crystal	space group	system	observed	functional	remark	result
Cs2WO2F4	C2/m, No. 12	-	-	r²SCAN	-	a 11.07 Å; lattice constant b 6.216 Å; lattice parameter c 5.007 Å
Nb3SnS6	P6322	Ta substituting for Nb (site 2 of 2), 1 in 12	-	r²SCAN	-	a 5.827 Å; lattice parameter c 14.48 Å; average nearest-neighbor distance at the 6-coordinate dopant site 2.475 Å; volume change per atom 0.006 %
Nb5AlSn2	C2/c, No. 15	zirconium-for-niobium substitution (15-fold site), 1 out of 20	-	r²SCAN	doubtful: the cells may differ in a second way, such as a distortion that only some of them made, so their differences needn't come from the stated change	a 11.93 Å; lattice constant b 10.72 Å; lattice parameter c 5.199 Å
In3AlNP3	Cm, No. 8	-	-	r²SCAN	-	a 6.819 Å; lattice constant b 3.939 Å; lattice parameter c 13.13 Å; ρ 4.573 g/cc; average nearest-neighbor distance 2.344 Å; average distance from In to the nearest atom 2.333 Å
ZnC	P6_3/mmc, No. 194	nickel-for-zinc substitution, Ni doping level: 25%	-	r²SCAN+rVV10	-	a 2.468 Å; lattice parameter c 18.86 Å; average nearest-neighbor distance at the 6-coordinate dopant site 2.468 Å; volume change per atom -4.686 %
Fe3Al	Fm-3m, No. 225	gold-for-aluminum substitution, 1 out of 8	-	r²SCAN	-	a 5.816 Å; average nearest-neighbor distance at the 8-coordinate dopant site 2.567 Å; volume change per atom 1.573 %
TiSe5	Cmcm	Te substituting for Se (3-fold site), 5% Te	-	r²SCAN+D3(BJ)	-	a 3.581 Å; lattice constant b 13.54 Å; lattice parameter c 12.13 Å; average nearest-neighbor distance at the 3-coordinate dopant site 2.709 Å; volume change per atom 1.453 %
Pt5Zn	P4/mmm, No. 123	-	-	r²SCAN	-	a 2.766 Å; lattice parameter c 11.70 Å
ScAgW2O8	I-4m2, No. 119	-	-	HSE	-	a 7.257 Å; lattice parameter c 6.360 Å; ρ 6.429 g/cc; average nearest-neighbor distance 1.863 Å; average distance from W to its 4 nearest neighbors 1.781 Å
α-GeSe	-	-	a = 10.833, b = 3.836, c = 4.395 Å (orthorhombic alpha-GeSe, single crystal, 250.7 K, Pnma setting, single-crystal XRD, on the paper's own axes)	r²SCAN+rVV10	-	a 10.97 Å; lattice constant b 3.798 Å; lattice parameter c 4.539 Å
K2NaInP2	C2/c	-	-	GGA-PBEsol	-	a 9.314 Å; lattice constant b 14.85 Å; lattice parameter c 6.583 Å
LaZnGa3	I4mm, No. 107	lithium-for-gallium substitution (5-fold site), 1 out of 15	-	r²SCAN	-	a 4.340 Å; lattice parameter c 10.49 Å; average nearest-neighbor distance at the 5-coordinate dopant site 2.519 Å; volume change per atom -0.448 %
TiRh3	Pm-3m	Zn substituting for Rh, 1 in 24	-	r²SCAN	-	a 3.821 Å; average nearest-neighbor distance at the 12-coordinate dopant site 2.716 Å; volume change per atom -0.002 %
Z phase (TaCrN)	-	-	-	r²SCAN	-	a 2.996 Å; lattice parameter c 7.367 Å; ρ 12.40 g/cc; average nearest-neighbor distance 2.100 Å; average distance from Cr to the nearest atom 2.077 Å
LiNbO3	Pm	-	-	r²SCAN	-	a 3.898 Å; lattice constant b 3.899 Å; lattice parameter c 4.119 Å
delafossite CuInO2	-	tellurium-for-indium substitution, 1 out of 7	-	r²SCAN	-	a 3.355 Å; lattice parameter c 17.45 Å; average nearest-neighbor distance at the 6-coordinate dopant site 2.211 Å; volume change per atom 3.030 %
Ru2Co7Cu7	P3m1, No. 156	-	-	r²SCAN	-	a 2.545 Å; lattice parameter c 33.12 Å
Ru2PtGa3	P4/mmm, No. 123	cobalt-for-ruthenium substitution, 1 out of 8	-	r²SCAN	-	a 3.036 Å; lattice parameter c 8.922 Å; average nearest-neighbor distance at the 8-coordinate dopant site 2.566 Å; volume change per atom -0.966 %
Ag2Bi2O2SSe	P4mm, No. 99	phosphorus-for-selenium substitution, 1 out of 4	-	r²SCAN+D3(BJ)	-	a 3.940 Å; lattice parameter c 9.279 Å; average nearest-neighbor distance at the 4-coordinate dopant site 2.598 Å; volume change per atom -0.552 %
Be2GeSiP4	I-4, No. 82	tin-for-phosphorus substitution, 1 out of 16	-	r²SCAN	-	a 5.171 Å; lattice parameter c 10.45 Å; average nearest-neighbor distance at the 4-coordinate dopant site 2.472 Å; volume change per atom 2.339 %
rock-salt SnSe	Fm-3m	Si substituting for Se, 1 in 16	-	r²SCAN	-	a 5.979 Å; average nearest-neighbor distance at the 6-coordinate dopant site 2.829 Å; volume change per atom -2.142 %
Al2O3	P63/mmc	-	a = 5.63 Å (χ), density 3.35 g/cm³ (χ)	HSE	-	a 3.005 Å; lattice parameter c 11.50 Å; ρ 3.764 g/cc; average nearest-neighbor distance 1.863 Å; average distance from Al to its 5 nearest neighbors 1.894 Å
Eu5Pd2	C2/c, No. 15	-	-	GGA-PBEsol	-	a 16.54 Å; lattice constant b 6.595 Å; lattice parameter c 7.627 Å; ρ 7.829 g/cc; average nearest-neighbor distance 2.956 Å; cell angle beta (conventional cell) 97.31 degrees
SiS2	C2, No. 5	aluminum-for-silicon substitution (site 1 of 2), 1 out of 16	-	r²SCAN	-	a 18.81 Å; lattice constant b 5.179 Å; lattice parameter c 5.587 Å; average nearest-neighbor distance at the 4-coordinate dopant site 2.266 Å; volume change per atom 0.381 %
La6CoTe2	P31m, No. 157	strontium-for-lanthanum substitution (13-fold site), 1 out of 18	-	r²SCAN	doubtful: the cells may differ in a second way, such as a distortion that only some of them made, so their differences needn't come from the stated change	a 8.817 Å; lattice parameter c 4.095 Å; average nearest-neighbor distance at the 13-coordinate dopant site 3.780 Å; volume change per atom 1.129 %
hcp Y	P63/mmc	Sc substituting for Y, 1 in 36	-	r²SCAN	-	a 3.675 Å; lattice parameter c 5.674 Å; average nearest-neighbor distance at the 12-coordinate dopant site 3.571 Å; volume change per atom -0.758 %
Hf2Cu3Ga	Fmmm, No. 69	silver-for-copper substitution (site 1 of 2), Ag doping level: 16.7%	-	r²SCAN	-	a 5.992 Å; lattice constant b 8.553 Å; lattice parameter c 14.94 Å; average nearest-neighbor distance at the 3-coordinate dopant site 2.555 Å; volume change per atom 2.936 %
Ca2MgCu4Si3	P-4m2, No. 115	-	-	r²SCAN	-	a 4.082 Å; lattice parameter c 10.09 Å
baddeleyite-type TiO2	-	scandium-for-titanium substitution, 1 out of 8	-	r²SCAN	-	a 4.854 Å; lattice constant b 4.896 Å; lattice parameter c 5.050 Å; average nearest-neighbor distance at the 7-coordinate dopant site 2.120 Å; volume change per atom 1.794 %
ordered ReO3-type FeZrF6	-	oxygen-for-fluorine substitution, O doping level: 16.7%	-	r²SCAN	-	a 7.992 Å; average nearest-neighbor distance at the 2-coordinate dopant site 1.853 Å; volume change per atom -4.294 %
In4Ga3AlSe8	P-42m, No. 111	cadmium-for-indium substitution, 1 out of 8	-	r²SCAN	-	a 8.152 Å; lattice parameter c 6.253 Å; average nearest-neighbor distance at the 6-coordinate dopant site 3.110 Å; volume change per atom 0.635 %
Rb2AgNbS4	Fddd, No. 70	-	a = 5.931, b = 13.57, c = 23.54 Å (diffraction, on the paper's own axes)	HSE	-	a 5.976 Å; lattice constant b 13.89 Å; lattice parameter c 23.92 Å; ρ 3.345 g/cc; average nearest-neighbor distance 2.622 Å; shortest interatomic distance 2.283 Å